When monoclinic Mn2RuBr7 (space group C2/m) is calculated with r²SCAN+U+rVV10, the maximum local magnetic moment is 4.55 μB, the net magnetization is 0.00 T and the energy by which FM order is favored over the best competing order is -12 meV per magnetic atom. When cubic W3Tc (space group Pm-3n) is calculated with PBE, the net magnetization is 0.0 μ_B/atom. We ran r2SCAN on cubic ScOs2Ge (space group Fm-3m) and found that its calculated density is 13.87 g cm⁻³, its cohesive energy is 6.20 eV atom⁻¹ and its total DOS at the Fermi energy is 0.65 per eV per atom. When orthorhombic K2PtSe2 (space group Immm) is calculated with HSE06, the calculated minimum direct band gap is 2.63 eV and the calculated E_gap with SO coupling is 2.00 eV. We ran HSEsol on orthorhombic SrCaCdP2 (space group Cmc2_1) and found that its volume is 24 Å³/atom. We ran r2SCAN on orthorhombic HgF2 (mercury difluoride) (space group Cmce) and found that its calculated minimum direct band gap is 2.45 eV. We ran r2SCAN on Y2ScOs3 (space group P63/mmc) (no spin) and found that its calculated density is 11.50 g cm⁻³, its cohesive energy is 6.36 eV atom⁻¹ and its total DOS at the Fermi energy is 1.16 per eV per atom. We ran r2SCAN on orthorhombic IrZnGa (space group Pmmm) and found that its volume is 17 Å³/atom. We ran r²SCAN+rVV10 on hexagonal Y2Mn3Cu (space group P6_3/mmc) and found that its calculated density is 6.00 g cm⁻³, its cohesive energy is 3.94 eV atom⁻¹ and its total DOS at the Fermi energy is 0.777 per eV per atom. When BiGaO3 (space group R3c) is calculated with HSE06, the calculated energy band gap is 4.3 eV. When YCo2BeB5 (space group Imm2) is calculated with PBE, the formation energy per atom is -0.4 eV atom⁻¹. When tetragonal K4NaTe3 (space group I4/m) is calculated with r²SCAN+rVV10, the formation energy per atom is -1.2 eV atom⁻¹. Experimentally, Bi2Te3 (R-3m) has a density of 7.857 g/cm³ (tellurobismuthite, calculated from X-ray cell). When tellurobismuthite (dibismuth tritelluride) is calculated with r²SCAN+D4, the calculated density is 7.45 g cm⁻³ and the energy above the convex hull of competing phases is -60 meV atom⁻¹. When hexagonal chromium disilicide is calculated with r2SCAN, the net magnetization is 0.0 μ_B/atom. We ran PBEsol on cubic NbV2Al (space group Fm-3m) and found that its volume is 15 Å³/atom. As measured, Sb8Te9 (R-3m) has a volume of 31.85 Å³/atom (293 K, diffraction). When rhombohedral Sb8Te9 (space group R-3m) is calculated with r²SCAN+rVV10, the volume is 33 Å³/atom. When cubic Rb2NaNiF6 (space group Fm-3m) is calculated with r²SCAN+U, the formation energy per atom is -2.7 eV atom⁻¹. When cubic TiNbBe2 (space group Fm-3m) is calculated with PBE, the volume is 13 Å³/atom. Experiment gives PdCl2 (Pnnm) a volume of 23.33 Å³/atom (diffraction). When PdCl2 (space group R-3m) is calculated with r²SCAN+rVV10, the volume is 22 Å³/atom. When CsAgCoTe2 (space group Cccm) (double counting: following, kelvin: 600) is calculated with PBEsol+DMFT at 600 K, paramagnetic, the DMFT band gap in the paramagnetic phase is 1.7 eV, the largest PM-state long-lived site magnetic moment along one axis calculated with DMFT is 2.8 μB and the largest DMFT instantaneous local moment m_inst along the spin quantisation axis is 2.85 μB. When monoclinic Lu7Cr5O18 (space group P2_1/m) is calculated with r²SCAN+U, the formation energy per atom is -3.3 eV atom⁻¹. When CuAlSnSe4 (tetragonal) is measured, the band gap is 1.9 eV. When tetragonal CuAlSnSe4 (space group I-4) is calculated with HSEsol, the calculated energy band gap is 1.3 eV. When Ba3IBr2F3 (space group P4/nmm) is calculated with r2SCAN, the formation energy per atom is -3.4 eV atom⁻¹. We ran r2SCAN on monoclinic TlAg2(CN)3 (space group Cm) and found that its calculated density is 4.57 g cm⁻³ and its cohesive energy is 4.61 eV atom⁻¹.